First-principles data

| Formula | Space group | Case | Theory | Incompressibility [GPa] | experiment |
|---|---|---|---|---|---|
| tetragonal InAgZn | P4/nmm, #129 | - | DFT (PBEsol) | 79 | - |
| orthorhombic Bi₂BaS₄ | Cmcm, #63 | - | DFT (PBEsol) | 59 | - |
| tetragonal SnIn₂Te | I4̄2d, #122 | - | SevenNet-0 (machine-learned potential) | 37 | - |
| cubic SrBa₂SO₆ | Fm3̄m, #225 | - | DFT (LDA) | 138 | - |
| trigonal V₂CN | P3m1, #156 | - | DFT (PBEsol) | 332 | - |
| monoclinic Ru₂W₂CN | Pm, #6 | - | PET-OMat-S (machine-learned potential) | 298 | - |
| monoclinic B₂Al₂PSb₂As | C2, #5 | - | PET-OMAD-S (machine-learned potential) | 83 | - |
| RbIrS2 | R-3m | - | MACE-MPA-0+D3(BJ) (machine-learned potential) | 71 | - |
| rhombohedral RhNaTe₂ | R3̄m, #166 | - | DFT (PBEsol) | 44 | - |
| cubic Cu₂LiSi | Fm3̄m, #225 | under an applied pressure of 5 GPa | DFT (PBEsol) | 141 | - |
| tetragonal Mg₄BaGe₃ | P4/mmm, #123 | - | DFT (r2SCAN) | 52 | - |
| tetragonal La₂Mg₃Ba | P4/mmm, #123 | - | MACE-MPA-0 (machine-learned potential) | 30 | - |
| monoclinic La₂MgGeO₆ | C2/m, #12 | - | MACE-MPA-0 (machine-learned potential) | 150 | - |
| rhombohedral AlIn₆As₆Sb | R3m, #160 | - | PET-MAD-S 1.6 (machine-learned potential) | 55 | - |
| trigonal HgCd₇Te₈ | P3m1, #156 | - | Stillinger-Weber (force field) | 43 | - |
| rhombohedral ScAs₃S₆ | R3m, #160 | - | PET-OMAD-S+D3(BJ) (machine-learned potential) | 51 | - |
| tetragonal Zn₂PtSrSi | I4mm, #107 | - | PET-OMAD-S (machine-learned potential) | 83 | - |
| rhombohedral AlNi₂Co | R3̄m, #166 | - | DFT (PBEsol) | 188 | - |
| AuSn2Bi3 | Cc | - | PET-MAD-S 1.6 (machine-learned potential) | 37 | - |
| tetragonal TlCs₄I₄Cl | I4, #79 | - | DFT (PBEsol) | 11 | - |
| orthorhombic InScN₂ | Cmmm, #65 | - | DFT (r2SCAN) | 198 | - |
| ErWO4 | Cmmm | - | MACE-MPA-0 (machine-learned potential) | 176 | - |
| orthorhombic CuSr₂ | Pnnm, #58 | - | hybrid DFT (HSE06) | 17 | - |
| MgSO4 | I41/amd | - | PET-OMAD-S (machine-learned potential) | 94 | MgSO4 (Cmcm): bulk modulus 64.11 GPa (neutron powder diffraction to 6.4 GPa at room temperature) |
| orthorhombic Cd₂Na₂RbKTe₄ | C222, #21 | - | vdW-DF-cx | 20 | - |
| monoclinic Rh₄As₄SeS₃ | Cm, #8 | - | DFT (PBEsol) | 155 | - |
| triclinic Mo₂CuYO₈ | P1̄, #2 | - | DFT (r2SCAN) | 90 | - |
| cubic Ga₆Ca₄O₁₃ | I4̄3m, #217 | - | DFT (PBEsol) | 93 | - |
| orthorhombic Rh₂Nb | Cmcm, #63 | - | DFT (PBEsol) | 258 | - |
| tetragonal Al₆AuLa | P4/mmm, #123 | - | PET-OMAD-S (machine-learned potential) | 77 | - |
| tetragonal Ga₂InAu | P4/mmm, #123 | - | hybrid DFT (HSE06) | 53 | - |
| monoclinic AgBSe₂ | Cc, #9 | - | PET-MAD-S 1.6 (machine-learned potential) | 33 | - |